β-TeO3, (10-10) in-plane biaxial strain of +0.8% / rMS-RPBEl / calculated energy gap: 1.31 eV; vs measured: unstrained TeO3 (VF3-type rhombohedral (phase I, beta-TeO3), R-3c): band gap 3.25 eV (powder)
orthorhombic LaScO3 / RS-DDH / calculated energy gap: 6.32 eV; vs measured: band gap 6.0 eV (onset of optical conductivity)
Co2AgGa2 (P-3m1) / HSE06 hybrid DFT / calculated energy gap: 0.00 eV
MgPb3Se3Te (R3m), cell parameters taken from CdPb3Se3Te / HSE06 hybrid DFT / calculated energy gap: 1.72 eV
Co6Zn3SiGe2 (Cmmm) / MS2 / calculated energy gap: 0.00 eV
orthorhombic tridymite (SiO2) (C2221), under 1.5 GPa / r2SCAN meta-GGA / calculated energy gap: 6.46 eV; vs measured: SiO2 (quartz, P3121) at ambient pressure: band gap 9.0 eV (approximate)
HfZr3N4 (Pmmm) / HSE06 hybrid DFT / calculated energy gap: 0.00 eV
PtS2 (P63mc) / HSE06+D3(BJ) / calculated energy gap: 1.30 eV; vs measured: PtS2 (P-3m1): band gap 0.95 eV
Ca4Nb2Se9 (P63/m) / DFT (PBEsol) / calculated energy gap: 1.17 eV
Al2Se5 (I4/m) / SOGGA11-X / calculated energy gap: 3.91 eV
SnSi2Ge2 (Cm), at 0.5 GPa / DFT (PBEsol) / calculated energy gap: 0.17 eV
NaLiMgS2 (P3m1) / HSE06 hybrid DFT / calculated energy gap: 3.99 eV
MgTiIrGa (F-43m) / WC / calculated energy gap: 1.00 eV
Hf2PdSb3 (P-4m2) / HSE06 hybrid DFT / calculated energy gap: 0.00 eV
TiSi4TaC6 (P3m1), +1.2% biaxial strain in the (10-10) plane / WC / calculated energy gap: 0.00 eV
SrH2S2 (P-3m1) / DD-r2SCANH / calculated energy gap: 5.75 eV